Within DFT-HSE06, tetragonal MoZr [P4/nmm] is found to have a heat of formation of 0.04 eV per atom.
hexagonal Al2B [P63/mmc] was studied in r²SCAN+D3(BJ), where its V/N equals 15.3 A^3/atom.
trigonal Ga7InSe6S2 [P3m1] (+1% uniaxial strain along [11-20]) was studied in HSE06+D3(BJ), where its V/N equals 23.5 A^3/atom.
bismite (Bi2O3) (+0.8% biaxial strain in the (001) plane) was studied in CHGNet 0.3.0+D3(BJ) (machine-learned potential) (remark: doubtful: it relaxed to a cell whose proportions differ from the given one's by over 8%), where its E_strained − E_unstrained equals 0.544 meV/atom and its mean in-plane stress σ_∥ (positive = tensile) equals 0.678 GPa.
tetragonal MnRb2F5Br [I4mm] was studied in DFT-r2SCAN, where its volumetric mass density equals 3.805 g/cm3, its mean NN distance equals 2.157 Å, its a-axis lattice constant equals 6.615 Å, its lattice constant c equals 7.993 Å and its mean distance between the F site and its first-shell neighbors equals 1.813 Å.
Within HSE03, orthorhombic CuBa2O3 [Immm] (remark: without LO-TO splitting) is found to have a maximum zone-center phonon frequency (no LO-TO splitting) of 461 cm⁻¹.
Within DFT-r2SCAN, hexagonal InNb4C2O [P-6m2] is found to have a heat of formation of -0.93 eV per atom.
hexagonal Zn4V3 [P6/mmm] was studied in HISS, where its V/N equals 14.2 A^3/atom.
RuGe [R-3m] was studied in optB88-vdW (remark: doubtful: it includes the strain energy of another functional's geometry), where its heat of formation equals 0.28 eV per atom.
Within DFT-PBEsol, tetragonal Ni2ZrSi2 [I4/mmm] (-0.75% uniaxial strain along [001]) is found to have a V/N of 13.4 A^3/atom. When unstrained Ni2ZrSi2 (I4/mmm) is measured, the volume is 13.61 Å³/atom (diffraction).
Within LAK, cubic KRbO [F-43m] is found to have a median optical excitation energy of 6.890 eV.
cubic GaPdZrLi [F-43m] was studied in SOGGA, where its heat of formation equals -0.66 eV per atom.
Within BLYP, tetragonal GaNi2Mo [P4/mmm] is found to have a calculated E_gap of 0.00 eV.
Within DFT-HSE06, tetragonal Cu4Zn5 [I4/mmm] is found to have a calculated E_gap of 0.00 eV.
hexagonal Mo2TiWS8 [P-6m2] was studied in rev-vdW-DF2, where its near-Fermi-level density of states (DOS, window half-width ≈ 0.4 eV) equals 0.142 states/eV per atom.
Within DFT-PBEsol, trigonal Al5InAs4P2 [P3m1] is found to have a V/N of 22.8 A^3/atom.